Simulation summary

A neutral Se-on-Sb antisite (next to 1 Se and 5 Te) in a sheet of BiSb3Se3Te3 (20-atom cell, from the pure elements) was studied in PET-OMat-S (machine-learned potential), where its E_form equals 1.16 eV.
Within PET-MAD-S 1.6+D3(BJ) (machine-learned potential), a two-dimensional (2D) nanosheet of BiSbS₃ (No. 62) (1 layer) is found to have a formation energy of -0.34 eV/atom.
The (112̄0) facet of Al₂CTe (No. 160) (10.8 Å film) was studied in DFT (PBEsol), where its E_vac − E_VBM equals 4.60 eV.
Within DFT (LDA), a two-dimensional (2D) nanosheet of BiSb₃Te₆ (No. 6) (1 layer) is found to have an E_vac − E_VBM of 5.25 eV.
The (100) facet of tetragonal HfO₂ (5.4 Å film) was studied in DFT (PBE), where its E_vac − E_CBM equals 2.21 eV. Experiment gives HfO2 (phase not stated) an electron affinity of 2.5 eV.
Within DFT (PBEsol), the (112̄0) facet of MgZnO₂ (No. 160) (4.9 Å film) is found to have an E_vac − E_CBM of 3.44 eV.
W₃Mo₂N₅ (No. 8) was studied in DFT (r2SCAN), where its near-Fermi-level density of states (DOS, window half-width ≈ 0.4 eV) equals 0.516 states/eV per atom.
The (110) facet of zinc-blende HgTe (11.5 Å film) was studied in DFT (LDA), where its E_vac − E_VBM equals 5.09 eV. Experiment gives HgTe (F-43m) an ionisation energy of 5.5 eV (photoelectric threshold).
Within DFT (PBE), Cs3OCl (P63/mmc) is found to have a formation energy of -1.39 eV/atom.
Va_Li× in Li₂MgMn₃O₈ (No. 166) (28-atom cell, from the pure elements) was studied in DFT (r2SCAN) (remark: doubtful: it includes the strain energy of another functional's geometry), where its E_form equals 5.58 eV.
Within DFT (LDA), TlGaGe₂Te₂ (No. 160) is found to have a calculated gap between the highest occupied and lowest unoccupied levels of 0.000 eV.
Within WC, a two-dimensional (2D) nanosheet of BN (No. 187) (2 layers) is found to have a calculated minimum vertical band gap of 4.472 eV. In experiments on BN (hexagonal (layered), P63/mmc), the smallest direct gap is 6.42 eV (film, 300 K, photocurrent excitation spectroscopy).